Formula & Symmetry & System & experiment & Functional & Remark & Result \\
\hline
TiW7 & P4/mmm & - & - & BEEF-vdW & - & D(E) averaged from about 0.2 eV below to about 0.2 eV above E$_{F}$ 0.396 states/eV per atom \\
YCuCoP2 & I-4m2 & - & - & PET-OMat-S (machine-learned potential) & without LO-TO splitting & ω$_{max}$(Γ) 352 cm⁻¹ \\
ordered MgHfPt$_{2}$Sb$_{0.5}$As$_{1.5}$ & No. 5 & - & - & optPBE-vdW & - & average volume per atom 20.4 Å^3/atom \\
Magnéli phase V$_{9}$O$_{17}$ & - & +0.75% biaxial strain in the (001) plane & - & DFT-LDA & - & magnetic moment per atom 0.42 μB/atom \\
LaNiSb & P63/mmc & - & - & PET-OMat-S (machine-learned potential) & - & average volume per atom 23.9 Å^3/atom \\
PtPd2Al & Fmmm & - & - & r²SCAN & - & average volume per atom 14.7 Å^3/atom \\
Ru2CoNiAl4 & P4mm & - & - & r²SCAN & doubtful: the cells may be in different spin or electronic states, so their differences needn't come from the stated change & lattice parameter c 11.52 Å \\
Ir2AgRh3Ni2Al8 & Amm2 & - & - & r²SCAN & - & volumetric mass density 8.869 g/cc; mean distance to the closest neighbouring atom 2.562 Å; lattice constant a 5.914 Å; b 5.925 Å; lattice parameter c 12.12 Å; average distance from the Rh site to its first coordination shell 2.736 Å \\
LaAg$_{7}$O$_{12}$ & No. 204 & - & - & MACE-MPA-0 (machine-learned potential) & - & lowest zone-center optical phonon frequency (negative if imaginary) 75.64 cm⁻¹ \\
MgZr$_{3}$N$_{4}$ & No. 221 & - & - & GGA-PBEsol & without LO-TO splitting & ω$_{max}$(Γ) 528 cm⁻¹ \\
SrWNiAs$_{2}$ & No. 119 & - & - & rMS-RPBEl & - & D(E) averaged from about 0.2 eV below to about 0.2 eV above E$_{F}$ 0.741 states/eV per atom \\
LiBrF6 & R-3m & - & - & AM05 & - & lowest zone-center optical phonon frequency (negative if imaginary) -107.0 cm⁻¹ \\
GdPd2In3 & P6/mmm & - & - & mBEEF & - & magnetic moment per atom 1.23 μB/atom \\
Cr$_{2}$OSeBr$_{2}$ & No. 59 & at 1 GPa & - & HSE & - & calculated bandgap 1.20 eV \\
AgAl$_{2}$S$_{4}$ & No. 111 & +0.5% biaxial strain in the (001) plane & - & HISS & - & D(E) averaged from about 0.2 eV below to about 0.2 eV above E$_{F}$ 0.497 states/eV per atom; strain-induced change in total energy 0.388 meV/atom; mean biaxial stress (tension positive) 0.446 GPa \\
PtPdCuGa & No. 99 & - & - & GGA-PBEsol & - & D(E) averaged from about 0.2 eV below to about 0.2 eV above E$_{F}$ 0.268 states/eV per atom; mean magnitude of the group velocity on the Fermi surface 8.641 10⁵ m/s; arithmetic mean of the Voigt and Reuss shear moduli 61.47 GPa; isotropic Young's modulus in the Voigt–Reuss–Hill (VRH) scheme 166.9 GPa; stiffness matrix element C11 284.4 GPa; stiffness matrix element C12 136.8 GPa \\
Ba2TlPCl2 & P-6m2 & -0.75% uniaxial strain along [1-100] & - & r²SCAN & - & strain-induced change in total energy 0.226 meV/atom; σ (uniaxial, tension positive) -0.229 GPa \\
Sc4Te3Se & Cmmm & -1.2% uniaxial strain along [100] & - & r²SCAN & - & maximum first-shell bond length around scandium 3.136 Å; mean transverse strain ε$_{trans}$ 0.414 % \\
K2UO4 & I4/mmm & +3% biaxial strain in the (100) plane, other dimensions held & - & GGA-PBEsol & without LO-TO splitting & ω$_{max}$(Γ) 674 cm⁻¹ \\
Al$_{3}$MoC$_{4}$ & No. 166 & on the lattice of Ti3MoC4 & - & HSE & - & calculated bandgap 0.00 eV \\
ordered Mg$_{0.25}$Hg$_{0.75}$S$_{0.5}$Se$_{0.5}$ & No. 160 & -2% biaxial strain in the (0001) plane & - & GGA-PBEsol & - & average volume per atom 25.9 Å^3/atom \\
C16H8Se3 & P212121 & - & - & vdW-DF-cx & doubtful: it includes the strain energy of another functional's geometry & formation enthalpy 0.18 eV per atom \\
ZrNb3Fe & R3m & - & - & HSE & - & calculated bandgap 0.00 eV \\
zirconium(IV) sulfide (ZrS$_{2}$) & No. 166 & - & ZrS2 (hexagonal, P-3m1): formation enthalpy = -1.995 eV/atom (298 K) & r2SCAN+D3(BJ) & - & formation enthalpy -1.86 eV per atom \\
Ti$_{3}$Mo & No. 139 & - & - & r²SCAN & - & volumetric mass density 6.048 g/cc; mean distance to the closest neighbouring atom 2.669 Å; lattice constant a 3.774 Å; lattice parameter c 9.234 Å; shortest Mo–X distance (X any atom) 2.669 Å \\
FeRh$_{2}$In & No. 221 & - & - & SOGGA & doubtful: it includes the strain energy of another functional's geometry & formation enthalpy -0.19 eV per atom \\
C18H10Cl2O2S2 & P-1 & at 1 GPa & C18H10Cl2O2S2 (P-1) at ambient pressure: optical gap = 2.08 eV (295 K, optical spectroscopy) & r2SCAN50 & - & calculated minimum direct band gap 4.306 eV \\
Fr2KScCl6 & Fm-3m & - & - & GGA-PBEsol & - & arithmetic mean of the Voigt and Reuss shear moduli 8.84 GPa; isotropic Young's modulus in the Voigt–Reuss–Hill (VRH) scheme 23.05 GPa; stiffness matrix element C11 44.59 GPa; stiffness matrix element C12 7.04 GPa; stiffness matrix element C44 5.05 GPa \\
GaBP$_{2}$ & No. 156 & - & - & DFT-LDA & doubtful: the gap is so narrow that the bands may be crossed or inverted & calculated minimum direct band gap 0.494 eV \\
InGaTe2 & I222 & at 0.5 GPa & - & r²SCAN & - & lattice constant a 6.963 Å; b 8.308 Å; lattice parameter c 8.411 Å; volumetric mass density 6.003 g/cc; mean distance to the closest neighbouring atom 2.877 Å; shortest Ga nearest-neighbour distance 2.656 Å \\
Mo$_{4}$CoNi$_{3}$Si$_{4}$ & No. 6 & on the lattice of Ti4CoNi3Si4 & - & mBEEF & - & D(E) averaged from about 0.4 eV below to about 0.4 eV above E$_{F}$ 0.733 states/eV per atom \\
In$_{4}$GaAlN$_{6}$ & No. 143 & - & - & GFN1-xTB (tight binding) & - & average volume per atom 15.6 Å^3/atom \\